Compound & Symmetry & System & Functional & Remark & Result & experiment \\
\hline
monoclinic AsBiTe4Tl2 & P2/m & Sn substitutional on As, 1 of 4 replaced & DFT (LDA) & doubtful: it includes the strain energy of another functional's geometry & substitution energy -0.6 eV & - \\
orthorhombic C2Fe2La & Fddd & (010) face, film thickness 4.3 Å & optB88-vdW & doubtful: it includes the strain energy of another functional's geometry & surface energy 1.5 J/m² & - \\
HfNi2Ga & Fm-3m & - & SevenNet-l3i5 (machine-learned potential) & - & volume 14 Å³ per atom & volume 13.81 Å³/atom (diffraction) \\
orthorhombic ordered Ta0.5Nb1.5C & Pmn21 & (100) face, film thickness 9.2 Å & DFT (PBEsol) & - & density of states within about 0.2 eV of the Fermi level 0.584 states/eV per atom & - \\